ordered PtSSe0.5Te0.5 (space group P3m1, trigonal); DFT (LDA); electronic DOS in a window of about ±0.2 eV centered on the Fermi energy 0.577 states/eV per atom
HfTiCN (space group P4/mmm, tetragonal), biaxial ε_∥ = +1%, (001) plane; PET-MAD-S 1.6 (machine-learned potential) (remark: without LO-TO splitting); highest Γ-point phonon frequency 640 cm⁻¹
AlCoTa (space group Cmmm, orthorhombic); EAM (force field) (remark: doubtful: it relaxed to a cell whose proportions differ from the given one's by over 8%); Hill-averaged shear modulus G_H 44.96 GPa; Hill-averaged Young's modulus 122.7 GPa; ν_VRH 0.365; aggregate compressional wave velocity V_P 4.597 km/s; transverse sound velocity v_t of the polycrystalline aggregate 2.122 km/s; Debye temperature derived from elastic moduli 289.9 K
In3GaAlAs5 (space group R3m), on the lattice of In3GaAlP5; DFT-r2SCAN; computed minimum direct band gap 0.758 eV
AlCu7 (space group R-3m, rhombohedral), -2.4% biaxial strain parallel to (11-20), zero out-of-plane strain; DFT-PBEsol; mean nearest-neighbour distance 2.466 Å; shortest Cu nearest-neighbour distance 2.456 Å; longest Cu bond length in the first coordination shell 2.581 Å
hafnium disulfide, nanosheet; HSE06@PBE; conduction band minimum below the vacuum level 4.72 eV
ordered InGa0.5Al0.5O3 (space group P-6m2, hexagonal), +0.8% uniaxial strain parallel to [0001]; PBEsol+D3(BJ); effective mass of electrons 0.21 mₑ
ordered PbHf0.5Ti0.5O3 (space group P4mm, tetragonal), -0.5% uniaxial strain parallel to [001]; DFT-PBEsol; volume 13.2 A^3/atom
Ni2PtCo2Fe5 (space group P4/mmm, tetragonal), under 6 GPa; EAM (force field); volume 11.2 A^3/atom
Ni2FeMn (space group Pmmm, orthorhombic); DFT-PBE; net magnetization 0.00 μ_B/atom
Al5InN6 (space group Cm, monoclinic); DFT-PBE; computed minimum direct band gap 2.377 eV
SnSSe (space group C2/m, monoclinic); PET-MAD-S 1.6+D3(BJ) (machine-learned potential); lowest optical phonon frequency at Γ (imaginary shown as negative) 66.25 cm⁻¹
HfSiO4 (space group I41/amd), +2.4% uniaxial strain along [100]; PET-MAD-S 1.6 (machine-learned potential) (remark: without LO-TO splitting); highest Γ-point phonon frequency 989 cm⁻¹ [expt.: unstrained HfSiO4 (I41/amd): highest zone-centre phonon 1022 cm⁻¹ (powder, Raman spectroscopy)]
In2NAs (space group P3m1, trigonal), biaxial ε_∥ = -0.5%, (10-10) plane; DFT-PBEsol; c 6.545 Å; D_calc 6.250 g/cm³; mean nearest-neighbour distance 2.286 Å; shortest As nearest-neighbour distance 2.537 Å; longest As bond length in the first coordination shell 2.644 Å; out-of-plane strain normal to (10-10) 0.521 %
AlGaNP (space group P3m1, trigonal); PET-OMat-S (machine-learned potential) (remark: without LO-TO splitting); highest Γ-point phonon frequency 646 cm⁻¹
Ni3RuSi4 (space group Pm, monoclinic); DFT-r2SCAN; avg. NN distance at the Ru site (10 neighbors) 2.559 Å
WC-type tantalum carbide (space group P-6m2, hexagonal); DFT-PBE; single-crystal elastic constant C13 132.4 GPa; single-crystal elastic constant C33 767.5 GPa; single-crystal elastic constant C44 72.47 GPa; ν_VRH 0.300; aggregate compressional wave velocity V_P 5.858 km/s; transverse sound velocity v_t of the polycrystalline aggregate 3.132 km/s [expt.: TaC (Fm-3m): Poisson's ratio 0.24 (experiment of Brown et al. 1966)]
3R-lithium titanium disulfide; WC (remark: doubtful); maximum site-projected spin moment 0.000 μB
SnNbSr2O6 (space group I4/m, tetragonal); MACE-MPA-0 (machine-learned potential); volume 13.8 A^3/atom
tungsten diarsenide (space group I4/mmm, tetragonal); PBE+D3(BJ) (remark: doubtful); avg. Fermi velocity v_F 5.398 10⁵ m/s
ordered In0.25Ga0.75Te (space group P3m1, trigonal); PBE+D3(BJ); D_calc 5.564 g/cm³; mean nearest-neighbour distance 2.627 Å; a-axis lattice constant 4.124 Å; c 16.90 Å; avg. NN distance at the Te site (3 neighbors) 2.724 Å
gray tin (tin); DFT-PBEsol; volume 34.8 A^3/atom [expt.: volume 34.19 Å³/atom (diffraction)]
CoSr3Sb2O9 (space group Immm, orthorhombic); PBE+U; a-axis lattice constant 5.698 Å; lattice constant b 8.181 Å; c 17.12 Å
SrPbPBr (space group Pmm2); AM05; volume 41.7 A^3/atom